formula; space group; functional; bulk modulus [GPa]; observed
tetragonal ordered Cd0.5Hg0.5BrI; P-4m2, #115; PET-OMAD-S+D3(BJ) (machine-learned potential); 20; -
rhombohedral ordered Ge0.25Si0.75; R3m, #160; GFN1-xTB (tight binding); 81; -
InScN2; P3m1; PBE; 130; -
orthorhombic CoCuAl intermetallic; Imma, #74; PET-OMat-S (machine-learned potential); 136; -
cubic Ni4Ti3Al intermetallic; Im-3m, #229; EAM (force field); 118; -
tetragonal cesium zirconium phosphide (CsZr2P2); I4/mmm, #139; PET-OMat-S (machine-learned potential); 30; -
LaYRu4P4; C2/m; MACE-MPA-0 (machine-learned potential); 132; -
hexagonal cadmium telluride (CdTe); P63/mmc, #194; PET-MAD-S 1.6 (machine-learned potential); 50; CdTe (cubic ZnS type, F-43m): bulk modulus = 42 GPa (mean cation polyhedral modulus, equals crystal's by symmetry)
TaN; P-6m2; r2SCAN; 361; bulk modulus = 369 GPa (powder, synchrotron XRD in a diamond anvil cell to 41 GPa)
cubic ordered Ba0.75Ca0.25Br2; Pm-3m, #221; PBE; 26; -
gallium arsenide (GaAs); -; SevenNet-0 (machine-learned potential); 58; bulk modulus = 75.4 GPa (298 K, adiabatic)
trigonal lithium aluminum sulfide (LiAlS2); P3m1, #156; PBEsol; 43; -